Computed values

PBE gives O9Ru2SnSr3 (space group Cmmm, #65) (+1.5% biaxial strain parallel to (001)) a largest Sn–ligand distance in the first coordination shell of 2.087 Å and a strain along the (001) plane normal of -0.760 %. PBEsol predicts that rubidium tetrafluoromanganate(II) (Rb2MnF4) (space group I4/mmm, #139) has a largest single-site spin moment (m_max) of 4.487 μB. PET-OMAD-S (machine-learned potential) predicts that rock-salt yttrium monotelluride (space group Fm-3m, #225) has an average volume per atom of 27.9 Å³/atom. When it is measured, the volume is 28.57 Å³/atom (diffraction). LDA predicts that galena (lead sulphide) (space group Fm-3m, #225) (geometry optimized from Pmmn) has an incompressibility of 65 GPa. Measurements on it find a bulk modulus of 62 GPa (cubic, polycrystal, 293 K). PBEsol gives ZrHf2TiSi4 (space group Pmm2) (on the lattice of ZrNb2TiSi4) (remark: doubtful: the k-mesh, or the interpolation on it, may be too coarse) a DOS within ~0.2 eV of E_F of 0.436 states/eV per atom. PBE+D3(BJ) gives Mo2S5Se3V2 (space group P3m1, #156) (+1.6% uniaxial deformation along [1-100]) a lattice parameter a of 3.229 Å, a length of lattice vector c of 24.19 Å, a ρ of 5.305 g/cc, a ⟨d_NN⟩ of 2.402 Å, a minimum first-shell distance around Mo of 2.397 Å and a largest Mo–ligand distance in the first coordination shell of 2.534 Å. r2SCAN gives KCdBi (space group P4/nmm) a Hill-averaged shear modulus G_H of 11.36 GPa, a Young's modulus E in the Hill approximation of 29.09 GPa, a single-crystal elastic constant C11 of 45.93 GPa, a single-crystal elastic constant C12 of 12.32 GPa, a single-crystal elastic constant C13 of 13.09 GPa and a single-crystal elastic constant C33 of 32.07 GPa. PBEsol predicts that GeSi2 (space group I-4m2, #119) (-0.5% biaxial strain parallel to (001)) has a lowest ω_opt(Γ) (< 0 if imaginary) of 92.23 cm^-1. PBEsol gives alpha-quartz SiO2 (space group P3221) (+1.5% biaxial strain in the (11-20) plane, other dimensions held) a ⟨d_NN⟩ of 1.617 Å, a minimum first-shell distance around Si of 1.617 Å and a largest Si–ligand distance in the first coordination shell of 1.621 Å. optB88-vdW predicts that AuCuSn8 (space group C222, #21) (+0.5% biaxial strain parallel to (001)) has a DOS within ~0.2 eV of E_F of 0.465 states/eV per atom, a strain energy of 0.401 meV per atom and an average in-plane stress (tensile positive) of 0.466 GPa. r2SCAN predicts that Pd4Se (space group P-421c) (-1% biaxial strain in the (001) plane) has a strain along the (001) plane normal of 1.520 %. MACE-MPA-0 (machine-learned potential) gives BaPbTi2S6 (space group P4/mmm) a ΔE_f of -1.20 eV atom⁻¹.